{"formula": "FeBiO3", "sg": "No. 6", "xc": "LAK", "remark": "not the ground state", "magnetic moment [μB/atom]": 1.0, "experiment": "FeBiO3 (perovskite): saturation moment per atom 0.01 μB (in a saturating field, 5 K, weak ferromagnetism of canted antiferromagnet, epitaxial film, SQUID magnetometry)"}
{"formula": "GaAg3Eu", "sg": "No. 107", "xc": "PBEsol+SOC", "magnetic moment [μB/atom]": 1.4}
{"formula": "FeTe", "sg": "P63/mmc", "xc": "DFT (LDA)", "magnetic moment [μB/atom]": 1.1}
{"formula": "FeNaO6I", "sg": "No. 149", "xc": "PBEsol+SOC", "magnetic moment [μB/atom]": 0.2}
{"formula": "Ti2K2F4Br3Cl", "sg": "No. 107", "xc": "DFT-PBEsol", "magnetic moment [μB/atom]": 0.2}
{"formula": "Ga2Cu3Dy", "sg": "No. 191", "xc": "LDA+U", "remark": "doubtful: the cells may be in different spin or electronic states, so their differences needn't come from the stated change", "magnetic moment [μB/atom]": 0.7}
{"formula": "AlRuBa2O6", "sg": "No. 225", "xc": "rSCAN", "remark": "not the ground state", "magnetic moment [μB/atom]": 0.3}
{"formula": "Fe2O5", "sg": "C2/m", "case": "on the lattice of Ru2O5", "xc": "DFT-r2SCAN", "magnetic moment [μB/atom]": 1.0}
{"formula": "Cu2CoCrO4", "sg": "C2/m", "xc": "PBEsol+SOC", "magnetic moment [μB/atom]": 0.0}
{"formula": "Cs2MoCl4Br2", "sg": "I4/mmm", "xc": "r2SCAN+SOC", "magnetic moment [μB/atom]": 0.2}
{"formula": "NbCrSr2O6", "sg": "No. 12", "case": "under uniaxial strain of +3% in the [010] direction, other dimensions fixed", "xc": "DFT-r2SCAN", "remark": "not the ground state", "magnetic moment [μB/atom]": 0.3}
{"formula": "PtCo", "sg": "No. 51", "xc": "DFT-PBEsol", "remark": "not the ground state", "magnetic moment [μB/atom]": 0.0, "experiment": "PtCo (tetragonal, P4/mmm): saturation moment per atom 1.18 μB"}
{"formula": "GaV3O8", "sg": "No. 8", "xc": "DFT-r2SCAN", "magnetic moment [μB/atom]": 0.2}
{"formula": "Ni2FeGe", "sg": "No. 225", "xc": "optB88-vdW", "magnetic moment [μB/atom]": 0.8}
{"formula": "MnNaSb", "sg": "No. 129", "xc": "PBEsol+SOC", "magnetic moment [μB/atom]": 0.0}
{"formula": "Mn3Si", "sg": "Fm-3m", "xc": "MN15-L", "magnetic moment [μB/atom]": 2.2}
{"formula": "MnCuAl2", "sg": "P4/mmm", "xc": "LDA+SOC", "magnetic moment [μB/atom]": 0.5}
{"formula": "Ga2Fe2RhCo3", "sg": "No. 69", "xc": "r2SCAN+rVV10", "magnetic moment [μB/atom]": 1.3}
{"formula": "CsVTe2", "sg": "C2/c", "xc": "DFT-PBEsol", "magnetic moment [μB/atom]": 0.1}
{"formula": "ZnCoAuHf", "sg": "No. 216", "xc": "PBEsol+SOC", "remark": "not the ground state", "magnetic moment [μB/atom]": 0.2}
{"formula": "SnTi", "sg": "No. 191", "xc": "TPSS", "magnetic moment [μB/atom]": 0.2}
{"formula": "CrBaF6", "sg": "No. 166", "case": "(0001) in-plane biaxial strain of -0.5%", "xc": "DFT (LDA)", "magnetic moment [μB/atom]": 0.2}
{"formula": "Fe2NiGa", "sg": "F-43m", "xc": "r2SCAN-L", "magnetic moment [μB/atom]": 1.2, "experiment": "saturation moment per atom 1.222 μB (inverse Heusler, Hg2CuTi type, SQUID magnetometry)"}
{"formula": "IrGdSi3", "sg": "No. 107", "xc": "DFT-r2SCAN", "magnetic moment [μB/atom]": 1.4}